CrRh2 in P63/mmc, (0001) surface, 19.1 Å film / HSE06 hybrid DFT / density of states N(E) averaged over approximately E_F ± 0.2 eV 0.558 states/eV per atom
VWCr2 in #225, (110) surface plane, 8.3 Å thick film / r2SCAN+rVV10 / density of states N(E) averaged over approximately E_F ± 0.2 eV 0.830 states/eV per atom
Ca2NiCuSn4 in #38 / DFT (PBEsol) / density of states N(E) averaged over approximately E_F ± 0.2 eV 0.376 states/eV per atom
PtCu3Zn in C2/m, (100) surface, 8.2 Å film / HSE06 hybrid DFT / density of states N(E) averaged over approximately E_F ± 0.2 eV 0.228 states/eV per atom
NiCuIn4, slab model of the (101) surface, film thickness ~7 Å, {111}-oriented with respect to the parent cubic axes, Sn in place of the outermost In / rev-vdW-DF2 / density of states N(E) averaged over approximately E_F ± 0.2 eV 0.471 states/eV per atom
Fe2Co3Ge in #164, (10-10) surface plane, 13.8 Å thick film / DFT-LDA / density of states N(E) averaged over approximately E_F ± 0.2 eV 1.020 states/eV per atom / spin polarization around the Fermi energy -48.37 % / largest atomic spin magnetic moment 2.716 μ_B
CoPd3 in P4/mmm / r2SCAN meta-GGA / density of states N(E) averaged over approximately E_F ± 0.2 eV 0.938 states/eV per atom / mean carrier speed at the Fermi energy 3.987 10⁵ m/s / spin polarization around the Fermi energy -62.85 % / largest atomic spin magnetic moment 2.267 μ_B [lab value: CoPd3 (alloy, Fm-3m): ordered moment 2 μB (for Co, neutron diffuse scattering)]
La5RuSe4 in #87 / DFT (PBEsol) / density of states N(E) averaged over approximately E_F ± 0.2 eV 0.929 states/eV per atom
Au5Ag in #189, (10-10) surface plane, 8.6 Å thick film / HSE06 hybrid DFT / density of states N(E) averaged over approximately E_F ± 0.2 eV 0.212 states/eV per atom
Au3SnSb2 in I4/mmm / HSE06 hybrid DFT / density of states N(E) averaged over approximately E_F ± 0.2 eV 0.339 states/eV per atom
Ti3Ir in Immm, (010) surface, 8.8 Å film / HSE06 hybrid DFT / density of states N(E) averaged over approximately E_F ± 0.2 eV 0.757 states/eV per atom
Pd8AgZn2, slab model of the (010) surface, ~10 Å thick, indexed on the ordered crystal's axes, outermost Pd replaced by Ni / DFT (PBEsol) / density of states N(E) averaged over approximately E_F ± 0.2 eV 0.982 states/eV per atom / spin polarization around the Fermi energy -35.35 % / largest atomic spin magnetic moment 0.643 μ_B
Ti2Rh in #139 / HISS / density of states N(E) averaged over approximately E_F ± 0.2 eV 0.314 states/eV per atom / mean carrier speed at the Fermi energy 5.410 10⁵ m/s
BaMg2AgSi in I4mm, (100) surface, 4.5 Å film / HSEsol / density of states N(E) averaged over approximately E_F ± 0.2 eV 0.397 states/eV per atom
MgZr2Mo in #123, (110) surface plane, 4.8 Å thick film / HSE06 hybrid DFT / density of states N(E) averaged over approximately E_F ± 0.2 eV 0.789 states/eV per atom
Zr2VFe3 in #194, (10-10) surface plane, 4.3 Å thick film / DFT (PBEsol) (remark: doubtful) / density of states N(E) averaged over approximately E_F ± 0.2 eV 1.588 states/eV per atom / spin polarization around the Fermi energy -16.26 % / largest atomic spin magnetic moment 2.066 μ_B
Pd5AuAl6 in #10, (001) surface plane, 13.0 Å thick film / r2SCAN meta-GGA / density of states N(E) averaged over approximately E_F ± 0.2 eV 0.303 states/eV per atom
MoPd2 in #166, (0001) surface plane, 13.4 Å thick film / DFT (PBEsol) / density of states N(E) averaged over approximately E_F ± 0.2 eV 1.084 states/eV per atom
Ca4Au2Ge in #166, (0001) surface plane, 16.5 Å thick film / HSE06 hybrid DFT (remark: doubtful) / density of states N(E) averaged over approximately E_F ± 0.2 eV 0.391 states/eV per atom
Co8N in Fm-3m, (111) surface, 4.1 Å film / DFT (PBEsol) / density of states N(E) averaged over approximately E_F ± 0.2 eV 0.951 states/eV per atom / largest atomic spin magnetic moment 1.932 μ_B
AlSnS2 in #140, (100) surface plane, 15.6 Å thick film / HSE06 hybrid DFT / density of states N(E) averaged over approximately E_F ± 0.2 eV 0.127 states/eV per atom
NiAuAgIn2 in #156, (11-20) surface plane, 6.6 Å thick film / HISS / density of states N(E) averaged over approximately E_F ± 0.2 eV 0.465 states/eV per atom
CsMnVCl6 in P312 / WC / density of states N(E) averaged over approximately E_F ± 0.2 eV 0.800 states/eV per atom / spin polarization around the Fermi energy 100 % / largest atomic spin magnetic moment 4.551 μ_B
LaCoGe3 in I4mm, (100) surface, 6.5 Å film / DFT (PBEsol) / density of states N(E) averaged over approximately E_F ± 0.2 eV 0.532 states/eV per atom